Computed values

BeCdSe$_2$ (#26) by r²SCAN+D3(BJ) -> calculated smallest direct gap 2.108 eV
In$_2$SnTeO$_8$ (010) surface (#65), 10.5 Å film by HISS+SOC -> calculated smallest direct gap 3.680 eV
GaAl$_3$P$_3$As (11$\bar{2}$0) surface (#156), 7.8 Å film by HSE -> calculated smallest direct gap 2.550 eV
CdI2 (P-3m1) by HSE06+D3 -> calculated smallest direct gap 3.465 eV; vs experiment: CdI2 (P63mc): smallest direct gap 3.8 eV (at an unstated temperature, by optical reflectivity, on a single crystal)
Mg4SeTe3 (R3m) by HSE -> calculated smallest direct gap 2.799 eV
Li5CuO4 (P-1), (100) surface, 9.9 Å film by GGA-PBEsol -> calculated smallest direct gap 1.114 eV
BaAg$_2$HfSe$_4$ (001) surface (#23), 4.2 Å film by HSE -> calculated smallest direct gap 3.338 eV
CdHg$_2$STe$_2$ (100) surface (#44), 4.5 Å film by HISS+SOC -> calculated smallest direct gap 1.882 eV
KTlCdSnTe$_4$ (010) surface (#23), 4.2 Å film by HISS -> calculated smallest direct gap 1.999 eV
PtSSe (R-3m) by r²SCAN+rVV10 -> calculated smallest direct gap 0.995 eV
Cs$_4$PtO$_4$ (010) surface (#12), 6.6 Å film by SG4 (remark: doubtful: the gap is so narrow that the bands may be crossed or inverted) -> calculated smallest direct gap 0.073 eV
ZnIn$_2$SnSb$_4$ (100) surface (#121), 9.6 Å film by r²SCAN -> calculated smallest direct gap 0.459 eV
Zn3SSe2 (I-4m2), (100) surface, 3.9 Å film by r²SCAN+D4 -> calculated smallest direct gap 2.941 eV
CsAgBr2 (P4/nmm) by PBEsol+D3(BJ) -> calculated smallest direct gap 2.058 eV
Sr2CdSb2 (Cmc21) by HISS -> calculated smallest direct gap 1.488 eV
TaOsSb (110) surface (#216), 13.1 Å film by HSE -> calculated smallest direct gap 0.592 eV
ZrPt2S2Se4 (Cm), sheet, 1 layer by HSE06+D3 -> calculated smallest direct gap 1.822 eV
Cu2GeS2Se (Imm2), (010) surface, 5.6 Å film by r²SCAN -> calculated smallest direct gap 0.468 eV
InGa$_4$Sb$_5$ (100) surface (#82), 19.6 Å film by GGA-PBEsol -> calculated smallest direct gap 0.675 eV
Ba2Sr2P2O (I4/mmm) by sX-LDA -> calculated smallest direct gap 0.867 eV, hole mass (harmonic mean over directions) 0.317 m_e
AlZrTaO$_6$ (100) surface (#102), 7.0 Å film by LDA -> calculated smallest direct gap 3.029 eV
CuInS$_2$ (100) surface (#62), 12.8 Å film by r²SCAN+D3(BJ) -> calculated smallest direct gap 1.183 eV; vs experiment: bulk CuInS2 (chalcopyrite, I-42d): band gap 1.5 eV (298 K)
Rb$_2$Te$_5$ (001) surface (#12), 10.2 Å film by HSE -> calculated smallest direct gap 1.281 eV
RbIF (I4/mmm) by r²SCAN -> calculated smallest direct gap 1.900 eV
HPbOI (#12), two-dimensional structure, 1 layer by LDA -> calculated smallest direct gap 2.659 eV
SrRbCl2Br(100) (P4/mbm, no. 127), film thickness 3.8 Å by sX-LDA -> calculated smallest direct gap 4.764 eV
Y$_2$NiAs$_2$ (11$\bar{2}$0) surface (#194), 4.0 Å film by HSE03 -> calculated smallest direct gap 1.073 eV
Zn$_2$WO$_4$ (001) surface (#15), 8.7 Å film by HSE (remark: doubtful: the cells may differ in a second way, such as a distortion that only some of them made, so their differences needn't come from the stated change) -> calculated smallest direct gap 2.772 eV
Ag2InBS4 (I-4), (100) surface, 5.5 Å film by r²SCAN -> calculated smallest direct gap 1.311 eV
B-Ta$_2$O$_5$ (001) surface, 8.0 Å film by HSE -> calculated smallest direct gap 4.423 eV; vs experiment: bulk Ta2O5 (Amm2): band gap 4.0 eV (powder, diffuse reflectance)
Sr$_2$ZnPBi (010) surface (#11), 4.5 Å film by r²SCAN -> calculated smallest direct gap 1.551 eV
CsRb$_2$LaF$_6$ (010) surface (#12), 7.0 Å film by GGA-PBEsol -> calculated smallest direct gap 5.276 eV